Simulation summary

formula	symmetry	system	method	remark	result	experiment
aluminum (Al)	-	-	PET-MAD-S 1.6 (machine-learned potential)	-	Hill-averaged shear modulus GH 31.25 GPa; Young's modulus E in the Hill approximation 83.36 GPa; elastic modulus C11 115.2 GPa; elastic modulus C12 67.52 GPa; elastic modulus C44 37.45 GPa	shear modulus = 26.1 GPa, Young's modulus = 69 GPa (wire), C11 = 108 GPa (fcc), C12 = 62.2 GPa (single crystal, 293 K, isothermal), C44 = 28.3 GPa (fcc, single crystal)
Ba2NbSnO6	P4/mmm	-	SevenNet-0 (machine-learned potential)	-	Hill-averaged shear modulus GH 71.56 GPa; Young's modulus E in the Hill approximation 178.1 GPa; elastic modulus C11 223.4 GPa; elastic modulus C12 57.26 GPa; elastic modulus C13 64.24 GPa; elastic modulus C33 228.6 GPa	-
ordered Cd0.5Zn0.5Se0.5Te0.25S0.25	P31m	-	PET-MAD-S 1.6+D3(BJ) (machine-learned potential)	-	Hill-averaged shear modulus GH 19.29 GPa; Young's modulus E in the Hill approximation 51.76 GPa; Γ-point frequency of the computational cell's topmost phonon branch 279.9 1/cm; total energy with respect to the P3m1-ordered phase -12.56 meV per atom	-
B2Al2Sb3As	R3m	-	PET-OMAD-S (machine-learned potential)	-	Hill-averaged shear modulus GH 28.79 GPa; Young's modulus E in the Hill approximation 75.66 GPa; elastic modulus C11 96.65 GPa; elastic modulus C12 45.01 GPa; elastic modulus C13 44.91 GPa; elastic modulus C33 162.9 GPa	-
Ca2TiPtO6	C2/m	-	MACE-MPA-0+D3(BJ) (machine-learned potential)	-	Hill-averaged shear modulus GH 82.98 GPa; Young's modulus E in the Hill approximation 214.2 GPa; ν_VRH 0.291; longitudinal wave velocity of the polycrystalline aggregate 6.756 km/s; polycrystalline shear wave velocity 3.668 km/s; Debye temperature from elastic constants 543.2 K	-
PtPdRu2Si4	Pm	-	MACE-MPA-0 (machine-learned potential)	-	Hill-averaged shear modulus GH 82.28 GPa; Young's modulus E in the Hill approximation 213.7 GPa	-
Fe2CoPt2Cu3	Pmm2	-	EAM (force field)	-	Hill-averaged shear modulus GH 45.60 GPa; Young's modulus E in the Hill approximation 124.7 GPa	-
RbTaF3	Pm-3m	-	MACE-MPA-0 (machine-learned potential)	-	Hill-averaged shear modulus GH 34.43 GPa; Young's modulus E in the Hill approximation 89.55 GPa; elastic modulus C11 142.4 GPa; elastic modulus C12 41.05 GPa; elastic modulus C44 26.46 GPa; Γ-point frequency of the computational cell's topmost phonon branch 525.0 1/cm	-
ordered Cd0.5Hg0.5Se	P3m1	lattice fixed to that of CdHgS2	Stillinger-Weber (force field)	-	Hill-averaged shear modulus GH 26.37 GPa; Young's modulus E in the Hill approximation 70.51 GPa; elastic modulus C11 109.2 GPa; elastic modulus C12 55.14 GPa; elastic modulus C13 51.55 GPa; elastic modulus C33 113.3 GPa	-
wurtzite SiGe	P63mc	-	GFN1-xTB (tight binding)	-	Hill-averaged shear modulus GH 38.04 GPa; Young's modulus E in the Hill approximation 97.73 GPa; energy relative to the Cm phase 23.93 meV per atom	-
CoPdMn	I4mm	-	MACE-MPA-0 (machine-learned potential)	not the ground state; doubtful: it relaxed to a cell whose proportions differ from the given one's by over 8%	Hill-averaged shear modulus GH 49.42 GPa; Young's modulus E in the Hill approximation 131.6 GPa; elastic modulus C11 207.9 GPa; elastic modulus C12 52.88 GPa; elastic modulus C13 125.3 GPa; elastic modulus C33 149.2 GPa	-
CdB4Si	Pmmm	-	PET-MAD-S 1.6 (machine-learned potential)	-	Hill-averaged shear modulus GH 46.35 GPa; Young's modulus E in the Hill approximation 125.8 GPa; ν_VRH 0.357; longitudinal wave velocity of the polycrystalline aggregate 6.464 km/s; polycrystalline shear wave velocity 3.044 km/s; Debye temperature from elastic constants 470.8 K	-
ordered AlAs0.2Sb0.8	Imm2	-	SevenNet-0+D3(BJ) (machine-learned potential)	-	Hill-averaged shear modulus GH 19.43 GPa; Young's modulus E in the Hill approximation 52.42 GPa; ν_VRH 0.349; estimated Vickers hardness (empirical correlation) 2.934 GPa; longitudinal wave velocity of the polycrystalline aggregate 4.476 km/s; polycrystalline shear wave velocity 2.155 km/s	-
Y6ZnGaC2	Fm-3m	-	PET-MAD-S 1.6 (machine-learned potential)	-	Hill-averaged shear modulus GH 57.05 GPa; Young's modulus E in the Hill approximation 139.9 GPa; elastic modulus C11 175.2 GPa; elastic modulus C12 40.08 GPa; elastic modulus C44 50.95 GPa; ν_VRH 0.226	-
ZrCuPb	P63/mmc	-	PET-OMat-S (machine-learned potential)	-	Hill-averaged shear modulus GH 46.66 GPa; Young's modulus E in the Hill approximation 120.4 GPa; elastic modulus C11 156.5 GPa; elastic modulus C12 75.23 GPa; elastic modulus C13 69.37 GPa; elastic modulus C33 126.2 GPa	-
Co2Ni3Cu2	Cm	-	EAM (force field)	-	Hill-averaged shear modulus GH 72.41 GPa; Young's modulus E in the Hill approximation 188.3 GPa; ν_VRH 0.300; longitudinal wave velocity of the polycrystalline aggregate 5.336 km/s; polycrystalline shear wave velocity 2.852 km/s; Debye temperature from elastic constants 423.6 K	-
infinite-layer SrCuO2	P4/mmm	-	MACE-MPA-0 (machine-learned potential)	-	Hill-averaged shear modulus GH 62.46 GPa; Young's modulus E in the Hill approximation 157.4 GPa; elastic modulus C11 235.8 GPa; elastic modulus C12 108.2 GPa; elastic modulus C13 41.24 GPa; elastic modulus C33 167.0 GPa	-
Ga2TeSe	P-6m2	-	PBE+D3(BJ)	-	Hill-averaged shear modulus GH 17.82 GPa; Young's modulus E in the Hill approximation 44.42 GPa; elastic modulus C11 80.33 GPa; elastic modulus C12 20.55 GPa; elastic modulus C13 10.59 GPa	-
MgAlSe2I	P2/m	-	PBEsol	-	Hill-averaged shear modulus GH 17.25 GPa; Young's modulus E in the Hill approximation 44.25 GPa; ν_VRH 0.282; longitudinal wave velocity of the polycrystalline aggregate 3.710 km/s; polycrystalline shear wave velocity 2.043 km/s	-
ordered Ta0.4Nb0.6C	R-3m	-	PET-OMAD-S (machine-learned potential)	-	Hill-averaged shear modulus GH 142.0 GPa; Young's modulus E in the Hill approximation 365.3 GPa; elastic modulus C11 466.8 GPa; elastic modulus C12 174.8 GPa; elastic modulus C13 215.0 GPa; elastic modulus C33 419.8 GPa	-
PbGe2Si7	R3m	-	PET-OMat-S (machine-learned potential)	-	Hill-averaged shear modulus GH 38.84 GPa; Young's modulus E in the Hill approximation 97.99 GPa; elastic modulus C11 128.8 GPa; elastic modulus C12 37.38 GPa; elastic modulus C13 36.41 GPa; elastic modulus C33 139.0 GPa	-
Ge2Si	C2/m	-	PBEsol	-	Hill-averaged shear modulus GH 53.62 GPa; Young's modulus E in the Hill approximation 130.7 GPa; ν_VRH 0.219; estimated Vickers hardness (empirical correlation) 8.096 GPa; longitudinal wave velocity of the polycrystalline aggregate 5.835 km/s	-
Cs2HgGeCl6	Amm2	-	PET-OMAD-S (machine-learned potential)	-	Hill-averaged shear modulus GH 10.93 GPa; Young's modulus E in the Hill approximation 28.24 GPa	-
SnSi3O8	C2	-	rigid-ion Morse (force field)	-	Hill-averaged shear modulus GH 21.63 GPa; Young's modulus E in the Hill approximation 37.64 GPa; ν_VRH -0.130; longitudinal wave velocity of the polycrystalline aggregate 3.537 km/s; polycrystalline shear wave velocity 2.641 km/s; Debye temperature from elastic constants 344.4 K	-